Formula; Space group; Case; Theory; Remark; Result; lab value
HfO₄V; No. 14; -; PET-OMat-S (machine-learned potential); -; lowest Γ-point phonon frequency excluding acoustic modes (imaginary reported as negative) -28.25 cm-1; -
Ga5Al3As2Sb6; Pm; +2.4% uniaxial strain along [010]; PBEsol; -; "strain energy 3.449 meV per atom; uniaxial stress (tension positive) 1.752 GPa"; -
N₃RuTa₂; No. 174; -; PBEsol; -; cell volume per atom 11.1 A^3/atom; -
As₂IrMg; No. 160; -; PET-OMat-S (machine-learned potential); -; ΔE_f 0.00 eV/atom; -
FeMnNiPt; No. 47; -1% biaxial strain in the (100) plane; MACE-MPA-0 (machine-learned potential); not the ground state; "strain energy 2.343 meV per atom; average of the two in-plane principal stresses (tension taken as positive) -2.954 GPa"; -
CdMg₂Te₄Zn; No. 156; -; PBEsol; -; "harmonic mean of the directional hole effective masses 0.304 mₑ; Hill-averaged shear modulus G_H 13.52 GPa; Hill-averaged Young's modulus 36.45 GPa; single-crystal elastic constant C11 59.04 GPa; single-crystal elastic constant C12 32.10 GPa"; -
rock-salt EuO; -; -1% uniaxial strain along [111]; LAK; -; magnetic moment 3.50 μB per atom; unstrained EuO (NaCl type, Fm-3m): saturation moment per atom = 3.38 μB (4.2 K, magnetization)
marcasite FeS₂; No. 58; +0.8% uniaxial strain along [001]; LDA; -; cell volume per atom 12.9 A^3/atom; unstrained FeS2 (Pnnm): volume = 13.61 Å³/atom (diffraction)
NiVAsO6; Cc; -; r2SCAN+rVV10; -; largest atomic spin magnetic moment 1.622 Bohr magnetons; -
ordered InCl₀.₅I₀.₅; No. 38; +1.5% uniaxial strain along [010]; r2SCAN+rVV10; -; harmonic mean of the directional hole effective masses 0.306 mₑ; -
Cu2InAlSe4; P-3m1; -; PBE; -; "Hill-averaged shear modulus G_H 12.87 GPa; Hill-averaged Young's modulus 35.60 GPa; single-crystal elastic constant C11 62.87 GPa; single-crystal elastic constant C13 35.75 GPa; single-crystal elastic constant C33 194.0 GPa"; -
IrNiPd₂Si₄; No. 6; -; PBEsol; -; DOS within ~0.4 eV of E_F 0.269 states/eV per atom; -
Nb₂Pd₃S₈; No. 55; -; r²SCAN; -; cell volume per atom 20.8 A^3/atom; -
chalcopyrite CuGaSe2; I-42d; +1.5% biaxial strain in the (001) plane, other dimensions held; PBE; without LO-TO splitting; top zone-centre optical mode 219 cm-1; unstrained CuGaSe2 (I-42d): highest zone-centre phonon = 257 cm⁻¹ (polarised infrared reflectivity)
alpha-quartz SiO2; P3221; -; PBE; -; cell volume per atom 13.4 A^3/atom; volume = 13.03 Å³/atom (diffraction)
1T-Se₂Zr; No. 164; -; rev-vdW-DF2; -; bulk modulus B 33 GPa; -
N₅Sc₄Y; No. 12; +2% biaxial strain in the (001) plane; r²SCAN; -; cell volume per atom 12.5 A^3/atom; -
AsAuClIn; No. 156; -; LDA; -; cell volume per atom 27.3 A^3/atom; -
ordered W₀.₅Mo₀.₅; No. 65; -; LAK; -; cell volume per atom 16.2 A^3/atom; -
Mg₂O₃Zn; No. 139; +1.6% biaxial strain in the (001) plane, other dimensions held; PBEsol; without LO-TO splitting; top zone-centre optical mode 549 cm-1; -
O₅TiW; No. 38; -3.6% biaxial strain in the (001) plane; PBEsol; -; cell volume per atom 12.4 A^3/atom; -
C₃NbTa₂; No. 12; Immm order; PBEsol; -; calculated E_gap 0.00 eV; -
NbPtSe₂Te₂; No. 6; -; TPSS; doubtful: it includes the strain energy of another functional's geometry; ΔE_f -0.41 eV/atom; -
rhombohedral FeLaO₃; -; -4.5% biaxial strain in the (0001) plane; PBE; -; "a-axis lattice constant 5.369 Å; unit cell dimension c 13.65 Å; crystallographic density D_x 7.096 g/cm^3; ⟨d_NN⟩ 2.032 Å; shortest La–neighbor distance in the first coordination shell 2.362 Å; maximum distance from La to its first-shell neighbors 2.362 Å"; unstrained FeLaO3 (perovskite, Pnma): density = 6.631 g/cm³ (from unit-cell volume)
C₅Si₃; No. 215; -; HSE06; -; calculated E_gap 2.30 eV; -
WMoS3O; Imm2; -; CHGNet 0.3.0 (machine-learned potential); doubtful; highest Γ-point phonon frequency of the simulation cell 527.8 cm-1; -
Nb₂O₅; No. 59; -; PBE; -; cell volume per atom 14.3 A^3/atom; Nb2O5 (C2/c): volume = 11.91 Å³/atom (diffraction)
AlAuO₆Ti₂; No. 25; at 15 GPa; PBEsol; -; "crystallographic density D_x 6.710 g/cm^3; ⟨d_NN⟩ 1.848 Å; volume strain ε_V -24.13 %"; -
rock-salt SnTe; -; +2.4% uniaxial strain along [110]; r²SCAN; -; cell volume per atom 32.6 A^3/atom; unstrained SnTe (Fm-3m): volume = 31.45 Å³/atom (diffraction)
Cs4PbSnSe6; Cm; -; PBE; -; ΔE_f -0.88 eV/atom; -
ordered AlAs₀.₅Sb₀.₅; No. 160; -; LDA; doubtful: it includes the strain energy of another functional's geometry; ΔE_f -0.26 eV/atom; -
NiPtCu6; Fm-3m; -; PBE; -; lowest Γ-point phonon frequency excluding acoustic modes (imaginary reported as negative) 88.66 cm-1; -